KRbLiVTe4 in I-4 | SCAN+rVV10 | electron band mass 1.32 m_e
In3PSb2 in P3m1 | LDA | bulk modulus K 52 GPa
Cd2PtO4 in Pbam | optB86b-vdW | calculated E_g^dir 0.526 eV
MgS in R3m | LDA | energy difference ΔE with respect to the P42/mnm phase -36.86 meV per atom
Ti-Pt-Ni compound TiPt2Ni in P4/mmm | SevenNet-l3i5 (machine-learned potential) | formation enthalpy -0.8 eV per atom
scandium rhodium boride Sc2Rh6B in Fm-3m | HSE06 | density of electronic states g(E) within roughly 0.2 eV on either side of the Fermi level 0.468 states/eV per atom | shear modulus (VRH average) 105.3 GPa | VRH Young's modulus 272.3 GPa | elastic stiffness coefficient c11 338.4 GPa | elastic stiffness coefficient c12 159.0 GPa | elastic stiffness coefficient c44 117.2 GPa
Hf3 S1 Se1 Te4 in P3m1 | r2SCAN+rVV10 | density of electronic states g(E) within roughly 0.2 eV on either side of the Fermi level 0.142 states/eV per atom | shear modulus (VRH average) 21.20 GPa | VRH Young's modulus 51.40 GPa | elastic stiffness coefficient c11 96.29 GPa | elastic stiffness coefficient c12 18.49 GPa | elastic stiffness coefficient c13 9.48 GPa
strontiofluorite (strontium fluoride), initial structure: fluorite | GLLB-SC | calculated VBM–CBM gap 12.9 eV
H1 O2 Ta1 in R3m | LDA (remark: without LO-TO splitting) | highest Γ-point phonon frequency 2220 cm-1
Lu2Al2GaN5 in R-3m | PBEsol | static relative permittivity 38
Be3 Mg1 Se1 Te3 in R3m | SevenNet-l3i5 (machine-learned potential) | atomic volume 24 Å³/atom
W-Mo-Ir-Pt compound W2Mo2Ir3Pt in Cmm2 | HSE06 | density of electronic states g(E) within roughly 0.2 eV on either side of the Fermi level 0.463 states/eV per atom
F1 H1 O1 Zn1 in Pmn2_1 | HSE06 (remark: doubtful: it includes the strain energy of another functional's geometry) | energy difference ΔE with respect to the R3m phase 8.28 meV per atom
hafnium zinc silicide HfZn2Si in P4/mmm | r2SCAN | phonon-limited basal-plane resistivity at 300 K 10.53 μΩ-cm | 300 K lattice-scattering resistivity along c 15.42 μΩ-cm | λ_e-ph 0.396 | electronic mean free path at T = 300 K 11.21 nm
La2PtAl3 in R-3m | HSE06 | density of electronic states g(E) within roughly 0.2 eV on either side of the Fermi level 0.432 states/eV per atom
Y-Nb-Ni compound YNb2Ni2 in I4/mmm | r2SCAN (remark: without LO-TO splitting) | highest Γ-point phonon frequency 243 cm-1
Al1 As4 In4 Sb1 in R3m | LDA | calculated VBM–CBM gap 0.0 eV
Co-Al compound Co2Al5 in C2/m | HSE06 | atomic volume 13 Å³/atom [lab value: Co2Al5 (P63/mmc): volume = 13.67 Å³/atom (diffraction)]
C4 Mo3 N2 Ti3 in P4mm | HSE06 | density of electronic states g(E) within roughly 0.4 eV on either side of the Fermi level 0.353 states/eV per atom
YNiHgSn2 in I-4m2 | HSE06 | calculated VBM–CBM gap 0.0 eV
Mg1 S1 Se1 Te2 Zn3 in Pmm2 | PBEsol (remark: doubtful) | mean electronic dielectric constant ε_∞ 7.253 | zero-frequency electronic refractive index (directional average) 2.693
Ca2 Cd1 O6 Te1 in R3 | PBEsol (remark: without LO-TO splitting) | highest Γ-point phonon frequency 673 cm-1
Cd1 Ge4 Hg1 Pd2 Y2 in C222 | HSE06 | density of electronic states g(E) within roughly 0.4 eV on either side of the Fermi level 0.197 states/eV per atom | maximum zone-centre phonon frequency ω_max of the modelled cell 285.8 cm-1
Ag2 O6 P1 Ta1 in P-1 | PBEsol | atomic volume 14 Å³/atom